Within r2SCAN, Li2CaMgAl2N4 [P-1, No. 2] is found to have a density of 2.91 g/cm³, an energy above competing phases of 34 meV/atom and a cohesive energy of 4.48 eV/atom.

Within HSE06, Ba2Si2Te [Fd-3m] is found to have a calculated band gap of 1.45 eV.

Within r2SCAN, AuHf30SbC15TeBr28(001) [Cm, No. 8] is found to have a surface energy of 0.01 J/m².

Within r2SCAN, Sc4Co7Sb4 [P-43m] is found to have a largest atomic moment of 1.34 μB, a magnetisation of 0.31 T, a size of the spin polarisation at Fermi level of 6 % and a lead of parallel spins over the best other order of 23 meV per magnetic atom.

Within HSE06, CuZn2ScS4 [I-42m, No. 121] is found to have a calculated band gap of 2.88 eV.

Zr4Mn3Fe3CoRu(0001) [P3m1, No. 156] was studied in r2SCAN, where its surface energy equals 2.25 J/m².

In the lab, CuInSe2 (I-42d) shows a shear modulus of 21.81 GPa (polycrystal, 295 K, from pulse-echo speeds of sound) and a Young's modulus of 68.8 GPa (chalcopyrite, ultrasound). Within r2SCAN+rVV10, chalcopyrite CuInSe2 [I-42d, No. 122] is found to have a shear modulus of 23 GPa and a Young's modulus of 61 GPa.

Neutral V(Zn) in B3 ZnO (Zn-rich growth conditions) was studied in r2SCAN+rVV10, where its formation energy equals 6.23 eV.

Within r2SCAN, Ni2Sc2O7 [Fd-3m, No. 227] is found to have a density of 5.03 g/cm³, an energy above competing phases of -31 meV/atom and a cohesive energy of 5.66 eV/atom.

Pd7Al12 [P3m1, No. 156] was studied in MS2, where its calculated band gap equals 0.00 eV.

FeIrSi [Pnma, No. 62] was studied in r2SCAN, where its volume equals 13.7 Å³ per atom.

HgSn7Se14 [R-3, No. 148] was studied in r2SCAN+rVV10, where its density equals 6.02 g/cm³, its cohesive energy equals 3.27 eV/atom and its states at Fermi level equals 0.038 per eV per atom.